Computed values

formula & symmetry & experiment & functional & cell volume per atom [Å^3/atom] \\
\hline
MgZnS$_{2}$ & No. 115 & - & DFT-LDA & 20.5 \\
indium (In) & No. 139 & volume = 26.02 Å³/atom (diffraction) & DFT (PBE) & 27.1 \\